DFT results

At the DFT (PBEsol) level, HgCd5S3Se3 [P3m1] (remark: without LO-TO splitting) shows a highest Γ-point phonon frequency of 284 cm-1.
According to DFT-LDA, orthorhombic In₂AlAs₂Sb [Imm2] has a calculated band-gap energy of 0.00 eV.
According to r2SCAN meta-GGA, Ga2AlPSb2 [I-4m2] (remark: without LO-TO splitting) has a highest Γ-point phonon frequency of 292 cm-1.
According to r2SCAN meta-GGA, orthorhombic Mg₂Zn₃Se₄Te [Imm2] has a calculated band-gap energy of 1.83 eV.
At the DFT (PBEsol) level, monoclinic Hf₂SnPbO₈ [C2] (remark: doubtful) shows a hole effective mass (harmonic mean over directions) of 3.079 m_e.
At the OFR2 level, orthorhombic W₂SiC [Imm2] shows a volume per atom of 12.7 Å³ per atom.
According to r2SCAN meta-GGA, Ga4BAs5 [I-4m2] (on the lattice of Ga4BP5) has a wavenumber of the lowest-lying optical phonon at the Brillouin zone centre (negative if imaginary) of 55.27 cm-1.
At the PBEsol+DMFT level, orthorhombic Nb₂WSi₆ [C222] (fixed V₂WSi₆ cell) shows a max. long-lived d moment (PM state) of 0.066 Bohr magnetons, a highest instantaneous on-site magnetic moment of the d electrons of 1.696 Bohr magnetons and a m*/m_band of 1.044.
At the r2SCAN meta-GGA level, Al4P3Sb [R3m] (+2.4% uniaxial strain along [0001]) shows a total energy per atom referenced to zero strain of 5.819 meV per atom and a uniaxial stress (+ tensile, − compressive) of 3.442 GPa.
According to DFT (PBEsol), orthorhombic La₄CdNiO₄ [Cmmm] has a volume per atom of 21.0 Å³ per atom.
In experiments on Ti2S (Pnnm), the band gap is 0 eV (metallic, no gap). According to LAK, Ti2S [P-3m1] has a calculated band-gap energy of 0.00 eV.
At the HSE06 hybrid DFT level, rhombohedral Sr₂LaTaO₆ [R3̄] (fixed Ba₂LaTaO₆ cell) shows a calculated direct band gap of 5.417 eV.
According to SevenNet-0 (machine-learned potential), hexagonal ZnNi₂In [P6₃/mmc] has an elastic tensor component C44 of 31.96 GPa, a VRH Poisson's ratio of 0.378, an isotropic aggregate VP of 4.393 km s⁻¹, a S-wave velocity of the polycrystalline material of 1.949 km s⁻¹ and a Debye temperature derived from elastic moduli of 268.0 K.
According to DFT (PBEsol), CsNbO3 [R3m] has a static dielectric constant of 13.3.
At the r2SCAN meta-GGA level, CdZn5SSe5 [Cm] (+3.6% shear strain between [001] and [010]) shows a wavenumber of the lowest-lying optical phonon at the Brillouin zone centre (negative if imaginary) of 39.48 cm-1.
According to r2SCAN meta-GGA, tetragonal Sr₂CuInO₃Se [P4/nmm] (remark: without LO-TO splitting) has a highest Γ-point phonon frequency of 631 cm-1.
At the r2SCAN+D3(BJ)-ATM+SOC level, tetragonal FrAgCuPo₂ [I4̄m2] shows a formation energy from the elements of -0.26 eV per atom.
At the EV93 level, CsClF [I4/mmm] shows an electron band mass of 3.25 m_e.
At the r2SCAN+SOC level, rhombohedral Zr₃N₂ [R3̄m] (remark: doubtful: the average over energy may be far from the value at the Fermi level itself, and can even change the other way) shows an average DOS within approximately ±0.2 eV of the Fermi level of 0.425 states/eV per atom.
According to DFT (PBEsol), tetragonal LaGa₃Al [I4mm] has a wavenumber of the lowest-lying optical phonon at the Brillouin zone centre (negative if imaginary) of 60.02 cm-1.
At the PET-OMAD-S (machine-learned potential) level, tetragonal ZrInSi₂ [P4/mmm] shows an elastic tensor component C44 of 63.41 GPa and a VRH Poisson's ratio of 0.382.
At the r2SCAN+D3(BJ) level, monoclinic GeSe₂O₆ [P2₁/c] shows a formation energy from the elements of -1.15 eV per atom.
According to r2SCAN meta-GGA, Mg3Zn4Se7 [R3m] has an electron band mass of 0.16 m_e.
In the lab, CsNaS (P4/nmm) shows a = 4.821, c = 7.856 Å (diffraction). According to HSE06 hybrid DFT, CsNaS [P4/nmm] has a lattice constant a of 4.812 angstrom, a cell length c of 7.890 angstrom, a ρ of 3.417 g/cm3 and a mean distance to the closest neighbouring atom of 3.103 angstrom.